We ran PBEsol on AgCaGaSb2 [P3m1] (-1% biaxial strain in the (0001) plane) and found that its lattice constant a is 4.476 angstrom, its lattice parameter c is 7.428 angstrom, its calculated density is 5.943 g/cm3, its mean nearest-neighbor separation is 2.792 angstrom, its min. Ca–1NN distance is 3.080 angstrom and its distance from Ca to its farthest first-shell neighbor is 4.009 angstrom.
When CoNi2PdSi8 [Cm] (at 1.5 GPa) is calculated with r2SCAN, the lattice constant a is 12.74 angstrom, the b is 3.815 angstrom, the lattice parameter c is 6.679 angstrom, the calculated density is 5.261 g/cm3, the mean nearest-neighbor separation is 2.310 angstrom and the min. Si–1NN distance is 2.284 angstrom.
When Pb2SbVO6 [Amm2] (+2.25% biaxial strain in the (100) plane) is calculated with PBE, the lattice constant a is 7.590 angstrom, the b is 6.377 angstrom, the calculated density is 5.643 g/cm3, the mean nearest-neighbor separation is 1.939 angstrom, the min. V–1NN distance is 1.701 angstrom and the distance from V to its farthest first-shell neighbor is 1.767 angstrom.
When HoMnSi [Pnma] is calculated with PBE, the lattice constant a is 6.920 angstrom, the b is 4.090 angstrom and the lattice parameter c is 7.695 angstrom.
When C4NbTa2Ti [Cm] is calculated with PBEsol, the lattice constant a is 10.35 angstrom, the b is 3.120 angstrom, the lattice parameter c is 5.401 angstrom, the calculated density is 10.65 g/cm3, the mean nearest-neighbor separation is 2.189 angstrom and the angle between the a and c axes of the conventional cell is 100.0 deg.
When ordered W0.75Mo0.25O3 [Pmmm] is calculated with PBE, the lattice constant a is 3.831 angstrom, the b is 5.417 angstrom, the lattice parameter c is 10.83 angstrom, the calculated density is 6.200 g/cm3 and the mean nearest-neighbor separation is 1.914 angstrom.
We ran PBEsol on HfO8Si2Sn [I-4m2] (-1% biaxial strain in the (110) plane) and found that its lattice constant a is 6.548 angstrom, its lattice parameter c is 5.945 angstrom, its calculated density is 6.273 g/cm3, its mean nearest-neighbor separation is 1.706 angstrom, its min. Hf–1NN distance is 2.095 angstrom and its distance from Hf to its farthest first-shell neighbor is 2.226 angstrom.
When C2Fe9Si4 [I-42m] is calculated with PBE, the lattice constant a is 8.375 angstrom and the lattice parameter c is 4.319 angstrom.
We ran PBEsol on BaSrTi2O6 [Fm-3m] (+0.75% biaxial strain in the (111) plane) and found that its lattice constant a is 7.913 angstrom, its calculated density is 5.587 g/cm3, its mean nearest-neighbor separation is 2.140 angstrom, its min. Sr–1NN distance is 2.787 angstrom, its distance from Sr to its farthest first-shell neighbor is 2.809 angstrom and its (111) out-of-plane strain is -0.440 %.
We ran PBEsol on AuCuNb2Sc2 [Cm] (+0.75% biaxial strain in the (001) plane) and found that its lattice constant a is 11.22 angstrom, its b is 3.031 angstrom, its lattice parameter c is 6.472 angstrom, its calculated density is 8.327 g/cm3, its mean nearest-neighbor separation is 2.719 angstrom and its min. Au–1NN distance is 2.774 angstrom.
When β-quartz germanium dioxide (at 6 GPa) is calculated with LDA, the lattice constant a is 5.123 angstrom, the lattice parameter c is 6.010 angstrom, the calculated density is 3.815 g/cm3, the mean nearest-neighbor separation is 1.726 angstrom, the min. O–1NN distance is 1.726 angstrom and the distance from O to its farthest first-shell neighbor is 1.726 angstrom. In experiments on GeO2 (tetragonal, P42/mnm) at ambient pressure, the density is 6.24 g/cm³.
When In3O6Ti [R3] is calculated with PBE, the lattice constant a is 5.519 angstrom, the lattice parameter c is 14.58 angstrom, the calculated density is 6.327 g/cm3 and the mean nearest-neighbor separation is 2.078 angstrom.
We ran PBE on CoFeNi5Pt [P4/mmm] (+2.4% uniaxial strain along [110]) and found that its lattice constant a is 3.646 angstrom, its lattice parameter c is 7.094 angstrom, its calculated density is 10.62 g/cm3, its mean nearest-neighbor separation is 2.510 angstrom, its min. Ni–1NN distance is 2.498 angstrom and its distance from Ni to its farthest first-shell neighbor is 2.608 angstrom.
When Al2C4Nb3Ti3 [P-3m1] is calculated with PBEsol, the lattice constant a is 3.083 angstrom, the lattice parameter c is 18.66 angstrom, the calculated density is 5.671 g/cm3 and the mean nearest-neighbor separation is 2.248 angstrom.
When TiO2 [P3221] is calculated with PBE, the lattice constant a is 5.756 angstrom, the lattice parameter c is 6.324 angstrom, the calculated density is 2.193 g/cm3, the mean nearest-neighbor separation is 1.822 angstrom, the min. Ti–1NN distance is 1.822 angstrom and the distance from Ti to its farthest first-shell neighbor is 1.822 angstrom. In experiments on TiO2 (rutile, P42/mnm), the density is 4.25 g/cm³.
When AsCoTa [Pnma] is calculated with PBE, the lattice constant a is 6.280 angstrom, the b is 3.746 angstrom and the lattice parameter c is 7.164 angstrom.
When GeSc2Se2Te2 [R3m] (at 3 GPa) is calculated with PBE+D3(BJ), the lattice constant a is 3.656 angstrom, the lattice parameter c is 44.24 angstrom, the calculated density is 5.600 g/cm3, the mean nearest-neighbor separation is 2.663 angstrom, the min. Ge–1NN distance is 2.565 angstrom and the distance from Ge to its farthest first-shell neighbor is 2.828 angstrom.
We ran PBE on Ge5C [P-62m] (+1% biaxial strain in the (0001) plane) and found that its lattice constant a is 6.656 angstrom, its lattice parameter c is 6.128 angstrom, its calculated density is 5.299 g/cm3, its mean nearest-neighbor separation is 2.125 angstrom, its min. Ge–1NN distance is 2.083 angstrom and its distance from Ge to its farthest first-shell neighbor is 2.511 angstrom.
We ran PBE on GdSSe [P4/nmm] and found that its lattice constant a is 4.002 angstrom, its lattice parameter c is 8.223 angstrom, its calculated density is 6.764 g/cm3, its mean nearest-neighbor separation is 2.828 angstrom, its min. S–1NN distance is 2.827 angstrom and its distance from S to its farthest first-shell neighbor is 2.903 angstrom.
When Ag3CuNi2Sn2 [Pm] (+2% biaxial strain in the (001) plane) is calculated with PBEsol, the lattice constant a is 6.799 angstrom, the b is 4.341 angstrom, the lattice parameter c is 8.518 angstrom, the calculated density is 9.801 g/cm3, the mean nearest-neighbor separation is 2.634 angstrom and the min. Ni–1NN distance is 2.539 angstrom.
When ordered Sn0.5Ge0.25Si0.25 [R3m] (+3.6% biaxial strain in the (0001) plane) is calculated with PBE, the lattice constant a is 4.502 angstrom, the lattice parameter c is 20.91 angstrom, the calculated density is 4.590 g/cm3, the mean nearest-neighbor separation is 2.671 angstrom, the min. Sn–1NN distance is 2.642 angstrom and the distance from Sn to its farthest first-shell neighbor is 2.732 angstrom.
We ran PBE on GeO6SiSn [P2] and found that its lattice constant a is 5.420 angstrom, its b is 6.054 angstrom, its lattice parameter c is 5.548 angstrom, its calculated density is 3.271 g/cm3, its mean nearest-neighbor separation is 1.712 angstrom and its angle between the a and c axes of the conventional cell is 118.4 deg.
We ran LDA on MnTe [P63/mmc] and found that its lattice constant a is 3.973 angstrom, its lattice parameter c is 5.096 angstrom, its calculated density is 8.704 g/cm3, its mean nearest-neighbor separation is 2.586 angstrom, its min. Mn–1NN distance is 2.548 angstrom and its distance from Mn to its farthest first-shell neighbor is 2.624 angstrom. As measured, MnTe (hexagonal, P63/mmc) has a density of 6 g/cm³ (298 K).
We ran PBEsol on ordered HgS0.5Se0.5 [P3m1] and found that its lattice constant a is 4.254 angstrom, its lattice parameter c is 6.963 angstrom, its calculated density is 7.794 g/cm3, its mean nearest-neighbor separation is 2.580 angstrom, its min. Hg–1NN distance is 2.553 angstrom and its distance from Hg to its farthest first-shell neighbor is 2.670 angstrom.
We ran r2SCAN on CdCs2O6SSe [R3m] (at 1.5 GPa) and found that its lattice constant a is 5.725 angstrom, its lattice parameter c is 20.55 angstrom, its calculated density is 4.998 g/cm3, its mean nearest-neighbor separation is 1.958 angstrom, its min. S–1NN distance is 1.540 angstrom and its distance from S to its farthest first-shell neighbor is 1.540 angstrom.
When FH3HgMg [Amm2] is calculated with PBEsol, the lattice constant a is 3.072 angstrom, the b is 6.518 angstrom, the lattice parameter c is 7.134 angstrom, the calculated density is 5.740 g/cm3 and the mean nearest-neighbor separation is 1.896 angstrom.
When Br3CsCu2 [Cmcm] is calculated with PBE, the lattice constant a is 10.66 angstrom, the b is 13.72 angstrom, the lattice parameter c is 5.329 angstrom, the calculated density is 4.255 g/cm3 and the mean nearest-neighbor separation is 2.680 angstrom. Experiment gives it a = 9.871, b = 12.348, c = 5.813 Å (diffraction, on the paper's own axes).
We ran PBE on Al2BaO6Sn [R32] (at 4.5 GPa) and found that its lattice constant a is 5.364 angstrom, its lattice parameter c is 13.41 angstrom, its calculated density is 6.052 g/cm3, its mean nearest-neighbor separation is 2.007 angstrom and its ⟨d_NN⟩ (Sn site, 3-fold coordination) is 2.071 angstrom.
We ran PBEsol on NaCl-type sodium iodide and found that its lattice constant a is 6.392 angstrom, its calculated density is 3.812 g/cm3, its mean nearest-neighbor separation is 3.196 angstrom, its min. I–1NN distance is 3.196 angstrom and its distance from I to its farthest first-shell neighbor is 3.196 angstrom. In the lab, it shows a = 6.47 Å (fcc, 298 K) and a density of 3.667 g/cm³ (NaCl type, 293 K, X-ray).
We ran PBE on Al2As2InP [Imm2] and found that its lattice constant a is 4.088 angstrom, its b is 4.107 angstrom, its lattice parameter c is 17.44 angstrom, its calculated density is 3.964 g/cm3 and its mean nearest-neighbor separation is 2.476 angstrom.
We ran PBE on HfGeTi2O8 [P422] (at 15 GPa) and found that its lattice constant a is 4.881 angstrom, its lattice parameter c is 4.785 angstrom, its calculated density is 6.917 g/cm3, its mean nearest-neighbor separation is 1.909 angstrom, its min. Hf–1NN distance is 2.138 angstrom and its distance from Hf to its farthest first-shell neighbor is 2.138 angstrom.
We ran PBEsol on La2ScGaO6 [Fm-3m] (at 5 GPa) and found that its lattice constant a is 7.819 angstrom, its calculated density is 6.787 g/cm3, its mean nearest-neighbor separation is 2.091 angstrom, its min. La–1NN distance is 2.765 angstrom, its distance from La to its farthest first-shell neighbor is 2.765 angstrom and its relative volume variation is -2.535 %.